Simulation summary

According to r2SCAN, the (100) surface of NiRh3 [Pm-3m] has a surface energy of 2.5 J/m².
According to r2SCAN+rVV10, H6SiC2P2O6 [R-3] has a density of 2.01 g/cm³, an energy above competing phases of -6 meV/atom and a cohesive energy of 4.87 eV/atom.
At the RPA, on RPBE's structures level, a (0 0 1)-oriented surface of Ti4MoN5 [I4/m, #87] (sites: 2) shows an adsorption energy of CO in the RPA of -1.16 eV.
According to rev-vdW-DF2, Ga8SbBr8Cl7 [C2, #5] has a density of 3.54 g/cm³ and an energy above competing phases of 75 meV/atom.
At the r2SCAN level, a (2 0 1)-oriented surface of Li6MgTe4 [P-4m2, #115] shows a surface energy of 0.4 J/m².
According to r2SCAN, bismuth titanate [Cc, #9] has a shear modulus of 49 GPa and a Young's modulus of 122 GPa.
At the r2SCAN level, a (1 0 0)-oriented surface of CaCdBe2F8 [I-4m2, #119] shows a surface energy of 0.5 J/m².
At the r2SCAN level, the helium interstitial (He_i) in Pd3Ge [Pnma, #62] shows a change of the cell's net moment with one He atom added of 0.00 μB.
At the r2SCAN level, HfRu3Al2 [P-3m1] (remark: the magnetic order is undecided) shows a net moment of 0.0 μB per atom.
According to a learned potential, on slabs that it relaxed and DFT didn't, Sc27GeN24 [P4mm, #99] has a mean surface energy of the equilibrium shape, from slabs that a learned potential relaxed and DFT didn't of 1.16 J/m², a share of the equilibrium shape on its main form of face, from slabs that a learned potential relaxed and DFT didn't of 50 %, a flatness of the equilibrium shape, from slabs that a learned potential relaxed and DFT didn't of 1.99, an elongation of the equilibrium shape, from slabs that a learned potential relaxed and DFT didn't of 1 and a sphericity of the equilibrium shape, from slabs that a learned potential relaxed and DFT didn't of 0.76.
According to r2SCAN+rVV10, a neutral sulfur-site vacancy (V_S) in Sr4Be2Sb2S3 [P-3m1, #164] (S-rich) has a defect formation energy of 5.4 eV.
According to r2SCAN, a (10-11)-oriented surface of ordered Ge0.5Si0.5 [R-3m, #166] has a surface energy of 1.3 J/m².
At the r2SCAN level, Cs2Sc12Ge3S12 [C2/m, #12] shows a bulk modulus of 61 GPa.
At the r2SCAN+rVV10 level, ZrNbBi [I4/mmm, #139] shows a net moment of 0.0 μB per atom.
At the HSE06 level, gallium tantalate [C2/m, #12] shows a volume of 12 Å³ per atom.
At the r2SCAN level, MgZn5O6 [Cm] shows a net moment of 0.0 μB per atom.
At the r2SCANh level, Ti4Sn11TeO32 [Fmmm, #69] shows an energy of formation of -2.1 eV per atom.
According to r2SCAN, a (0 1 0)-oriented surface of M'-yttrium tantalate has an ionization potential of 7.9 eV.
According to r2SCAN, TiPt6Sn [P4/mmm, #123] has a density of 17.68 g/cm³, an energy above competing phases of 5 meV/atom, a cohesive energy of 5.92 eV/atom and a states at Fermi level of 0.28 per eV per atom.
According to r2SCAN, YZrGe2 [Pmn21, #31] has an energy of formation of -0.9 eV per atom.
According to r2SCAN, Ir6BeGa4Si [P4mm, #99] has an energy of formation of -0.5 eV per atom.
At the r2SCAN level, Th7Mo2O16 [I4/mmm, #139] shows a volume of 14 Å³ per atom.
According to r2SCAN+rVV10, SiO2 [Cmc21] has a volume of 17 Å³ per atom. Experimentally, it has a volume of 16.90 Å³/atom (150 K, diffraction).
According to r2SCAN, RbTaTeO6 [P2/c, #13] has an energy of formation of -2.1 eV per atom.
According to r2SCAN+D4, U2B2O8(SeO3) [P-1, #2] has an energy of formation of -2.6 eV per atom.
At the r2SCAN level, Ir8O [R-3m, #166] shows a shear modulus of 144 GPa and a Young's modulus of 370 GPa.
At the PBEsol level, RaPd5 [P6/mmm, #191] shows a density of 10.99 g/cm³, an energy above competing phases of -4 meV/atom and a states at Fermi level of 0.98 per eV per atom.
According to r2SCAN+rVV10, ordered Hg0.5Zn0.5O [R-3m, #166] has a net moment of 0.0 μB per atom.
According to r2SCANh, CuAl31As31At [R3m, #160] has a calculated band gap of 1.6 eV.
At the r2SCAN level, Co2OsGe2As4 [P21/c, #14] shows a volume of 16 Å³ per atom.
At the r2SCAN+U+rVV10 level, a (0 1 0)-oriented surface of β-iron(II) molybdate shows a surface energy of 0.6 J/m².
At the r2SCAN level, In2VO4(PO4) [Amm2, #38] shows a density of 4.74 g/cm³, an energy above competing phases of 16 meV/atom and a cohesive energy of 5.22 eV/atom.